compound	symmetry	case	method	remark	result
Ag₂MgSiTe₄	I-4, No. 82	-	r2SCAN+rVV10	-	density ρ 5.26 g/cm3; energy relative to competing phases 18 meV/atom; cohesive energy Ec 3.18 eV/atom
BiScS₂ (bismuth scandium sulfide)	C2/c, No. 15	-	r2SCAN+rVV10	-	formation energy from the elements -1.4 eV/atom
La₃BC₂N(001) slab	Cmcm, No. 63	-	DFT (r2SCAN)	-	surface energy 1.1 J/m^2
OsAlSb (osmium aluminum antimonide)	Cmce, No. 64	(110)-oriented surface	r2SCAN+rVV10	-	vacuum work function 4.6 eV
ScTaC (scandium tantalum carbide)	F-43m, No. 216	(100)-oriented surface	DFT (r2SCAN)	-	surface energy 1.8 J/m^2
Cd₂Zn₃Se₃S₂	Cmc2₁, No. 36	-	hybrid DFT (HSE06)	-	calculated minimum vertical gap between the valence and conduction bands 2.26 eV; calculated band gap with SOC 2.17 eV
CaMg7O8	Fm-3m	-	PBEsol ΔSCF, scaled to measurement	-	estimated lowest 4f→5d absorption energy of Ce³⁺ 2.93 eV
BaLuHO₂	P4/mmm, No. 123	-	DFT (r2SCAN)	-	compression modulus 102 GPa
ScTi₂N₃ (scandium titanium nitride)	C2/m, No. 12	-	DFT (r2SCAN)	-	compression modulus 267 GPa
Sn₃O₂F₂	Cmc2₁, No. 36	-	DFT (r2SCAN)	-	formation energy from the elements -1.8 eV/atom
Ni2AsTe2	P63/mmc	-	DFT (r2SCAN)	-	density ρ 7.07 g/cm3; energy relative to competing phases 1 meV/atom; cohesive energy Ec 3.60 eV/atom; N(EF) 0.54 per eV per atom
KZr3O2N2	R3m	-	DFT (r2SCAN)	-	G-modulus 69.2 GPa; Young modulus 181 GPa
Cd2Zn2PSeSBr	P2221	neutral Cd vacancy, Cd-rich	DFT (r2SCAN)	-	formation energy 2.3 eV
ThTc₄Ge₂ (thorium technetium germanide)	Pnnm, No. 58	(110)-oriented surface	DFT (r2SCAN)	-	Ead (intact N₂, r2SCAN) -0.69 eV
bismuth orthoarsenate (BiAsO₄)	C2/c, No. 15	-	r2SCAN+rVV10	-	calculated minimum vertical gap between the valence and conduction bands 2.99 eV
Ra₄Bi₂RhIrO₁₀(001) slab	C2, No. 5	-	HSE06, as a correction to r2SCAN	from the mean of two faces 0.9 eV apart	IP_HSE06 2.71 eV; electron affinity χ calculated with HSE06 1.68 eV
CO2	Pa-3	-	hybrid DFT (HSE06)	-	calculated band gap 8.7 eV
CuGaTeSe	I2₁2₁2₁, No. 24	-	r2SCAN+rVV10	-	G-modulus 29 GPa; Young modulus 77 GPa
Mn₂AuTe₆ (manganese gold telluride)	Pnnm, No. 58	-	DFT (r2SCAN)	-	density ρ 6.82 g/cm3; energy relative to competing phases 12 meV/atom; cohesive energy Ec 2.90 eV/atom; N(EF) 0.22 per eV per atom
zinc-blende MgSe	F-43m	-	HSEsol	-	total magnetic moment per atom 0.0 μB per atom
SeS₃	P2₁, No. 4	-	DFT (r2SCAN)	-	formation energy from the elements 0.0 eV/atom
AgSb₂Te₃Cl	P2₁/m, No. 11	-	hybrid DFT (HSE06)	-	calculated band gap 0.5 eV
Mg8PtCd7Sn16P32	P-4	-	HSEsol	-	average volume per atom 24 Å³/atom
NiHf₃S₆ (nickel hafnium sulfide)	P31m, No. 157	Sc atom occupying a Hf lattice site	the study of a defect (r2SCAN, against HSE06's band edges)	-	defect formation energy at mid-gap under the most favorable growth conditions 0.40 eV